With EAM (force field), we obtain for Co2Pt2NiAl (space group C2/m) (uniaxially strained by -3% along [001]) a mean atomic volume of 12.8 Å^3/atom.
Calculations on Pb2Sn3HgTe6 (space group C2/m) with PET-MAD-S 1.6 (machine-learned potential) yield a mean atomic volume of 32.8 Å^3/atom.
With PBEsol, we obtain for Hf6CoGa2 (space group P-62m) a mean atomic volume of 18.5 Å^3/atom.
With MEAM (force field), we obtain for MnCo2Ni9 (space group P4/mmm) a mean atomic volume of 11.1 Å^3/atom.
With vdW-DF2, we obtain for Al2SSeTe (space group Cm) a mean atomic volume of 28.7 Å^3/atom.
With r2SCAN+D3(BJ), we obtain for Sb2Ga2SSe5 (space group P-3m1) (uniaxially strained by +1% along [11-20]) a mean atomic volume of 23.8 Å^3/atom.
Calculations on CoPtNi2Si4 (space group Fmm2) (I4mm-type order, 100% pairs of dissimilar atoms) with SG4 yield a mean atomic volume of 11.9 Å^3/atom.
Calculations on ordered BBr1.5I1.5 (space group P-6) (under 3 GPa) with r2SCAN+D3(BJ) yield a mean atomic volume of 28.8 Å^3/atom.
Calculations on Ta2CoNiSi2 (space group R-3m) with r2SCAN+rVV10 yield a mean atomic volume of 15.1 Å^3/atom.
Calculations on AgZnNbO4 (space group I-4) with MS-B86bl yield a mean atomic volume of 17.2 Å^3/atom.
With PBEsol, we obtain for Ta2NbTe4 (space group Pm) a mean atomic volume of 25.0 Å^3/atom.
With rev-vdW-DF2, we obtain for Ge2Bi2S2Te3 (space group R3m) (+0.8% biaxial strain parallel to (0001)) a mean atomic volume of 28.8 Å^3/atom.
With r²SCAN, we obtain for ordered Na0.8Li0.2I (space group R-3m) (-1% biaxial strain parallel to (11-20)) a mean atomic volume of 31.8 Å^3/atom.
In experiments on HgS (F-43m), the volume is 25.05 Å³/atom (diffraction). Calculations on wurtzite mercuric sulfide with AM05 yield a mean atomic volume of 26.0 Å^3/atom.
Measurements on LaCuOSe (P4/nmm) find a volume of 18.19 Å³/atom (diffraction). With PET-OMat-S (machine-learned potential), we obtain for lanthanum copper oxyselenide (space group P4/nmm) a mean atomic volume of 18.2 Å^3/atom.
Calculations on CoAgNi6 (space group P2/m) with PBEsol yield a mean atomic volume of 11.2 Å^3/atom.
Calculations on PbSn2Se3 (space group Immm) with PBEsol yield a mean atomic volume of 27.0 Å^3/atom.
Calculations on CoNi4Cu3 (space group P2/m) (+2% biaxial strain parallel to (001)) with HSE06 (remark: doubtful) yield a mean atomic volume of 12.2 Å^3/atom.
Calculations on V3GaO8 (space group Cm) (spin polarization neglected) with PBEsol yield a mean atomic volume of 11.1 Å^3/atom.
Experiment gives C8H6N2O2S4 (P-1) at ambient pressure a volume of 12.81 Å³/atom (298 K, diffraction). Calculations on C8H6N2O2S4 (space group P-1) (under 6 GPa) with PET-OMAD-S+D3(BJ) (machine-learned potential) yield a mean atomic volume of 9.2 Å^3/atom.
Calculations on Ca4AsSe2Cl (space group I4/mmm) with LDA yield a mean atomic volume of 24.1 Å^3/atom.
In the lab, unstrained AgCNS (Pnnm) shows a volume of 20.16 Å³/atom (diffraction). Calculations on orthorhombic AgCNS (uniaxially strained by -1% along [001]) with PET-MAD-S 1.6 (machine-learned potential) yield a mean atomic volume of 20.1 Å^3/atom.
Calculations on Cr2TiTa2C5 (space group R3m) with SevenNet-l3i5 (machine-learned potential) yield a mean atomic volume of 9.9 Å^3/atom.
Calculations on Cu3AgHf2S4Se2 (space group P1) with PBEsol yield a mean atomic volume of 20.9 Å^3/atom.
Calculations on ReNi2Pd2Cu3 (space group P4mm) with PBEsol yield a mean atomic volume of 12.3 Å^3/atom.
Calculations on MnPd5As (space group P4/mmm) (parallel spins) with SCAN+rVV10 yield a mean atomic volume of 15.2 Å^3/atom.
With r2SCAN+D3(BJ), we obtain for B2F3I3 (space group P-6) (under 1 GPa) a mean atomic volume of 25.5 Å^3/atom.
Calculations on Ti3Ag3Ir2 (space group R-3m) with PBEsol yield a mean atomic volume of 15.4 Å^3/atom.
Calculations on ordered Ga2Se0.5Te2.5 (space group Imm2) with SevenNet-l3i5 (machine-learned potential) yield a mean atomic volume of 26.7 Å^3/atom.
Calculations on Fe4CoSn2 (space group R-3m) (under 12 GPa) with r²SCAN yield a mean atomic volume of 13.1 Å^3/atom.
Calculations on Hf3Ru4Al (space group R-3m) with PET-OMat-S (machine-learned potential) yield a mean atomic volume of 16.2 Å^3/atom.
With r²SCAN, we obtain for CaBi2ZrO6 (space group R3) (at 8 GPa) a mean atomic volume of 13.9 Å^3/atom.